Calculated properties

crystal  symmetry  case  theory  volume per atom [A^3/atom]  experiment
orthorhombic WAlO4 (tungsten aluminum oxide)  Cmmm  -2% biaxial strain in the (001) plane  LDA  9.5  unstrained WAlO4 (C2/m): volume = 9.78 Å³/atom (diffraction)